DFT results

HSE06, as a correction to r²SCAN+rVV10 gives the (100) Ba2LuSbO6 surface (Fm-3m, no. 225) (remark: from the mean of two faces 1.5 eV apart) an ionisation energy by HSE06 of 5.73 eV and an electron affinity by HSE06 of 0.27 eV. HSE06, as a correction to r²SCAN+rVV10 predicts that the (001) Zn2MnTa2O8 surface (C2/c, no. 15) has an ionisation energy by HSE06 of 6.67 eV and an electron affinity by HSE06 of 2.71 eV. HSE06, as a correction to r²SCAN+rVV10 predicts that the (010) surface of CaLaMgTaO6 (Pc) has an ionisation energy by HSE06 of 7.63 eV and an electron affinity by HSE06 of 1.75 eV. HSE06, as a correction to r²SCAN+rVV10 gives the (0001) β-gallium(II) sulfide surface (P6_3/mmc, no. 194) an ionisation energy by HSE06 of 5.97 eV and an electron affinity by HSE06 of 3.79 eV. Experimentally, GaS (P63/mmc) has an ionisation energy of 6.5 eV (ultraviolet photoemission in ultrahigh vacuum). HSE06, as a correction to r²SCAN+rVV10 gives the (010) Sr3As4 surface (Fdd2, no. 43) (remark: about 0.4 eV more on a face of like energy) an ionisation energy by HSE06 of 3.74 eV and an electron affinity by HSE06 of 2.60 eV. HSE06, as a correction to r²SCAN gives the (110) surface of Cu3TaSe2S2 (Cmm2) (atoms: as cut) an ionisation energy by HSE06 of 4.81 eV and an electron affinity by HSE06 of 2.15 eV. HSE06, as a correction to r²SCAN+rVV10 gives the (001) surface of lithium calcium silicate (Li2CaSiO4) (I-42m, no. 121) an ionisation energy by HSE06 of 5.90 eV and an electron affinity by HSE06 at the most stable face of -1.39 eV. HSE06, as a correction to r²SCAN+rVV10 predicts that the (01-12) surface of CaSnF6 (R-3) has an ionisation energy by HSE06 of 11.75 eV and an electron affinity by HSE06 at the most stable face of 3.65 eV. HSE06, as a correction to r²SCAN+rVV10 predicts that the (112) CrVO4-type indium phosphate surface has an ionisation energy by HSE06 of 9.21 eV and an electron affinity by HSE06 of 4.68 eV. HSE06, as a correction to r²SCAN+rVV10 predicts that the (100) Ag2SnTe2Se surface (Cmc2_1, no. 36) has an ionisation energy by HSE06 of 5.30 eV and an electron affinity by HSE06 of 4.77 eV. HSE06, as a correction to r²SCAN+rVV10 predicts that the (101) ordered Sn0.5Ge0.5O2 surface (P-42_1m, no. 113) has an ionisation energy by HSE06 of 8.60 eV and an electron affinity by HSE06 at the most stable face of 5.53 eV. HSE06, as a correction to r²SCAN+rVV10 predicts that the (001) Ba2MgTi3O9 surface (P4/mmm, no. 123) (remark: a learned potential puts a cut that couldn't be used 0.29 J/m² lower; the crystal distorts in a learned potential) has an ionisation energy by HSE06 of 7.51 eV and an electron affinity by HSE06 of 4.25 eV. HSE06, as a correction to r²SCAN+rVV10 gives the (100) RuIn3 surface (P4_2/mnm, no. 136) an ionisation energy by HSE06 of 4.08 eV and an electron affinity by HSE06 of 3.63 eV. HSE06, as a correction to r²SCAN+rVV10 gives the (10-2) surface of Cd2TeBr3 (P21/c) an ionisation energy by HSE06 of 7.22 eV and an electron affinity by HSE06 of 4.18 eV. HSE06, as a correction to r²SCAN+rVV10 gives the (010) surface of CsLaCdTe3 (Cmcm) an ionisation energy by HSE06 of 3.50 eV and an electron affinity by HSE06 at the most stable face of 1.24 eV. HSE06, as a correction to r²SCAN+rVV10 predicts that the (0001) Li2TiBr6 surface (R-3, no. 148) has an ionisation energy by HSE06 of 7.72 eV and an electron affinity by HSE06 at the most stable face of 5.15 eV. HSE06, as a correction to r²SCAN+rVV10 gives the (101) LaAsTe surface (Pnma, no. 62) an ionisation energy by HSE06 of 4.15 eV and an electron affinity by HSE06 of 3.71 eV. HSE06, as a correction to r²SCAN+rVV10 predicts that the (110) AgAlSnSe4 surface (I-4, no. 82) has an ionisation energy by HSE06 of 6.22 eV and an electron affinity by HSE06 of 4.06 eV. HSE06, as a correction to r²SCAN+rVV10 gives the (110) ordered Mg0.75Cd0.25Se surface (P-43m, no. 215) an ionisation energy by HSE06 of 6.77 eV and an electron affinity by HSE06 of 3.74 eV. HSE06, as a correction to r²SCAN+rVV10 predicts that the (010) Y3GaO6 surface (Cmc2_1, no. 36) has an ionisation energy by HSE06 of 7.80 eV and an electron affinity by HSE06 of 2.35 eV. HSE06, as a correction to r²SCAN+rVV10 gives the (100) surface of K2CdO2 (Pbcn) an ionisation energy by HSE06 of 3.73 eV and an electron affinity by HSE06 of 0.95 eV. HSE06, as a correction to r²SCAN+rVV10 gives the (101) surface of Cd2SbBr (I-42d) (remark: from the mean of two faces 0.3 eV apart) an ionisation energy by HSE06 of 5.57 eV and an electron affinity by HSE06 at the most stable face of 4.30 eV. HSE06, as a correction to r²SCAN+rVV10 gives the (010) surface of dicalcium aluminate (Ca2Al2O5) (Ima2, no. 46) an ionisation energy by HSE06 of 7.14 eV and an electron affinity by HSE06 of 1.81 eV. HSE06, as a correction to r²SCAN+rVV10 gives the (01-11) K2NbF6 surface (P-3m1, no. 164) an ionisation energy by HSE06 of 5.04 eV and an electron affinity by HSE06 at the most stable face of 2.62 eV. HSE06, as a correction to r²SCAN+rVV10 predicts that the (021) GdV3O9 surface (P2_1/m, no. 11) (remark: the crystal distorts in a learned potential) has an ionisation energy by HSE06 of 8.29 eV and an electron affinity by HSE06 at the most stable face of 6.29 eV. HSE06, as a correction to r²SCAN+rVV10 gives the (110) stannite CuZn2InS4 surface (I-42m, no. 121) an ionisation energy by HSE06 of 6.13 eV and an electron affinity by HSE06 at the most stable face of 3.93 eV. HSE06, as a correction to r²SCAN+rVV10 predicts that the (100) Ba2Bi2O5 surface (P2_1/c, no. 14) has an ionisation energy by HSE06 of 5.30 eV and an electron affinity by HSE06 of 2.49 eV. HSE06, as a correction to r²SCAN+rVV10 predicts that the (100) surface of TbAgSe2 (I41md) (atoms: as cut, against: GaAs) (remark: 4f levels left out) has an ionisation energy by HSE06 of 4.04 eV and an electron affinity by HSE06 of 2.59 eV. HSE06, as a correction to r²SCAN+rVV10 gives the (10-11) CaMn2F6 surface (P-31m, no. 162) an ionisation energy by HSE06 of 6.87 eV and an electron affinity by HSE06 at the most stable face of 2.04 eV. HSE06, as a correction to r²SCAN+rVV10 gives the (010) surface of silicon monotelluride (SiTe) (Cmc2_1, no. 36) an ionisation energy by HSE06 of 4.90 eV and an electron affinity by HSE06 of 3.90 eV. HSE06, as a correction to r²SCAN+U+rVV10 predicts that the (010) Ni2Mn3O8 surface (C2/m, no. 12) has an ionisation energy by HSE06 of 6.31 eV and an electron affinity by HSE06 of 3.44 eV. HSE06, as a correction to r²SCAN+rVV10 gives the (011) surface of MgTeO4 (P21/c) an ionisation energy by HSE06 of 9.18 eV and an electron affinity by HSE06 at the most stable face of 5.57 eV.